Computed values

- In3 Ir1 La1 (I4mm, #107): N12 V/N 24 A^3/atom
- Co3 Ga2 V1 (P4/mmm, #123): DFT-HSE06 V/N 11 A^3/atom
- B2 PdIn, (111) in-plane biaxial strain of -1%: WC V/N 17 A^3/atom
- Nb1 O8 W3 (R3m, #160): rVV10 V/N 12 A^3/atom
- HfNb2Mo (P4/mmm): DFT-PBEsol V/N 18 A^3/atom
- P2 S1 Se2 (C2/m, #12): PET-OMAD-S+D3(BJ) (machine-learned potential) (remark: doubtful: it relaxed to a cell whose proportions differ from the given one's by over 8%) V/N 19 A^3/atom
- β-cristobalite silica (I-42d, #122), (100) in-plane biaxial strain of +4.5%: OFR2 V/N 16 A^3/atom; vs lab value: unstrained SiO2 (P3221): volume 12.55 Å³/atom (diffraction)
- Mg5 Pd1 (P-62m, #189): DFT-PBEsol V/N 19 A^3/atom
- Ga1 La1 Ni2 (P6_3/mmc, #194): DFT-PBEsol V/N 18 A^3/atom
- Al1 Ge1 Mo6 (Pm-3, #200): DFT-r2SCAN V/N 15 A^3/atom
- Al1 Ga1 N1 P1 (P1, #1), uniaxial strain ε = +1.5% along [100]: PET-MAD-S 1.6 (machine-learned potential) V/N 15 A^3/atom
- Bi1 Sb3 Sc4 Se4 (I4mm, #107): r2SCAN+SOC V/N 25 A^3/atom
- MgYZn2Pb (I-4m2): PET-OMat-S (machine-learned potential) V/N 22 A^3/atom
- Ni3 Ta1 (Pm-3m, #221): SevenNet-l3i5 (machine-learned potential) V/N 12 A^3/atom; vs lab value: Ni3 Ta1 (Pmmn): volume 12.34 Å³/atom (diffraction)
- Bi1 Ge2 Hg2 P3 (C2, #5): mBEEF V/N 25 A^3/atom
- As3 Cd2 P1 Sn2 (C2, #5): DFT-PBEsol V/N 27 A^3/atom
- In1 O3 P1 Sr3 (P6_3/mmc, #194): SevenNet-0 (machine-learned potential) V/N 25 A^3/atom
- Ti2SnS2Se4 (P3m1): r2SCAN+D3(BJ)-ATM V/N 23 A^3/atom
- Mn3Fe (Pm-3m): DFT-r2SCAN V/N 10 A^3/atom
- Cd6 S1 Se1 Te4 (Cm, #8): DFT-HSE06 V/N 32 A^3/atom
- Bi2 Mg2 Zn1 (P3m1, #156): PET-MAD-S 1.6 (machine-learned potential) V/N 27 A^3/atom
- dicobalt silicide (Co2Si) (Fm-3m, #225), (001) in-plane biaxial strain of +1%: DFT-PBEsol V/N 12 A^3/atom; vs lab value: unstrained Co2Si (Pnma): volume 10.89 Å³/atom (diffraction)
- rubidium hexafluorotungstate(V) (RbWF6) (R-3, #148): PET-OMat-S (machine-learned potential) V/N 18 A^3/atom
- Al2 N3 Sc1 (I-4m2, #119): DFT-PBEsol V/N 12 A^3/atom
- O2 P1 S1 Y1 (P3m1, #156): DFT-HSE06 V/N 16 A^3/atom
- Ba4 O8 Sr2 Zr1 (I4/mmm, #139): SevenNet-0 (machine-learned potential) V/N 20 A^3/atom
- Al2 Sr1 (I4_1/amd, #141): vdW-DF-C09 V/N 27 A^3/atom
- baddeleyite-type TaNO: PET-OMat-S (machine-learned potential) V/N 11 A^3/atom; vs lab value: volume 10.66 Å³/atom (diffraction)
- Bi1 O6 P1 Sr1 (P312, #149): r2SCAN+D3(BJ) V/N 13 A^3/atom
- Cd4 Se4 Sn1 Te1 (R3m, #160): rVV10 (remark: doubtful: two programs disagree under rVV10) V/N 26 A^3/atom
- Cd3 S4 Zn1 (P-43m, #215): DFT-r2SCAN V/N 24 A^3/atom
- Lu1 P1 Se1 Zr1 (R3m, #160): LAK V/N 21 A^3/atom